DFT results

orthorhombic Co5Pb [#65] was studied in MACE-MPA-0 (machine-learned potential), where its atomic volume equals 13 Å³/atom.
rhombohedral Cu4Ga3Zn [#166] was studied in HSE03, where its atomic volume equals 14 Å³/atom.
tetragonal AuBa6Zn [#139] was studied in hybrid DFT (HSE06), where its atomic volume equals 49 Å³/atom.
tetragonal BaCrLi2O4 [#121] (spins parallel) was studied in DFT (r2SCAN), where its atomic volume equals 13 Å³/atom.
Measurements on CO2 (Pa-3) find a volume of 14.82 Å³/atom (150 K, diffraction). Within DFT-LDA, CO2 [Pbcn] is found to have an atomic volume of 12 Å³/atom.
MAX-phase CGaTi2 (+2.4% uniaxial strain along [0001]) was studied in MS-PBEl, where its atomic volume equals 14 Å³/atom.
Within SevenNet-l3i5 (machine-learned potential), rhombohedral ordered AlAs0.25Sb0.75 [#160] is found to have an atomic volume of 29 Å³/atom.
Within PET-OMat-S (machine-learned potential), HgScAu [P-62m] is found to have an atomic volume of 21 Å³/atom.
Within PET-MAD-S 1.6 (machine-learned potential), Cu7S5SeTe [R3m] (at 9 GPa) is found to have an atomic volume of 17 Å³/atom.
Within PET-OMAD-S (machine-learned potential), monoclinic AgBiSe4Si [#5] (C2 order) is found to have an atomic volume of 27 Å³/atom.
Within PET-OMAD-S (machine-learned potential), tetragonal AgBaMg2Si [#107] (+2% biaxial strain in the (001) plane) is found to have an atomic volume of 25 Å³/atom.
Within DFT (PBEsol), orthorhombic Al3Pd5 [#65] is found to have an atomic volume of 14 Å³/atom.